Computed values

cubic ZrNiCuAl in F-43m
functional: rev-vdW-DF2
lowest q = 0 optical phonon frequency ν_opt (minus sign if imaginary): 122.6 1/cm

rhombohedral SiO2 in R32, P = 20 GPa
functional: HSE06
theoretical smallest direct gap: 6.937 eV
experimental value: SiO2 (P42/mnm) at ambient pressure: optical gap = 8.75 eV (single crystal, 290 K, optical absorption threshold)